First-principles data

Compound	Symmetry	System	Method	Calculated band gap [eV]	experiment
Tl3Ge	P63/mmc	-	DFT (LDA)	0.00	-
2H-WSSe	-	-	PBE+D3(BJ)	0.81	WSSe (P3m1): optical gap 1.84 eV (film, 1 layer, photoluminescence band centre)
Ag6BiSbSe6	R3	+3% shear strain between [11-20] and [1-100]	DFT-PBE	0.67	-
InGa5N5Sb	P3m1	-	DFT-r2SCAN	0.00	-
Mg4HfSnO8	C2/m	-	DFT-r2SCAN	3.81	-
4H-zinc sulfide	-	+3% biaxial strain in the (0001) plane, other dimensions held	HSE06@PBE	3.00	unstrained ZnS (4H, P63mc): band gap 3.85 eV
NaLiTaNbO6	C2	-1.5% uniaxial strain along [001], other dimensions held	HSE06@PBE	5.84	-
CrNiSe2	P-3m1	-	DFT-HSE06	0.00	-